PBEsol predicts that AuPdIn2 (Pm) (remark: doubtful: it relaxed to a cell whose proportions differ from the given one's by over 8%) has a volume of 19.1 Å³ per atom.

r2SCAN gives tetragonal Ba₄SiP (P4/mmm, No. 123) a theoretical band gap of 0.00 eV.

r2SCAN gives HfNbCN (R3m) a formation energy of -1.27 eV per atom.

HSE06 gives monoclinic AgAl (Pm, No. 6) a volume of 16.7 Å³ per atom. Experiment gives AgAl (R-3m) a volume of 17.18 Å³/atom (diffraction).